At the PBEsol level, Sr3Au6Zn3AlGa2 (F222) shows a volume per atom of 21 Å³/atom. According to r2SCAN, MgCd3SeTe3 (R3m) has a volume per atom of 33 Å³/atom. At the HSE06+D3 level, CuNCO (P21/m) (+1.5% biaxial strain in the (001) plane) shows a volume per atom of 15 Å³/atom. According to PBEsol, Z phase (CrNNb) (+1.6% biaxial strain parallel to (100)) has a volume per atom of 11 Å³/atom. Experimentally, unstrained CrNNb (P4/nmm) has a volume of 11.36 Å³/atom (diffraction).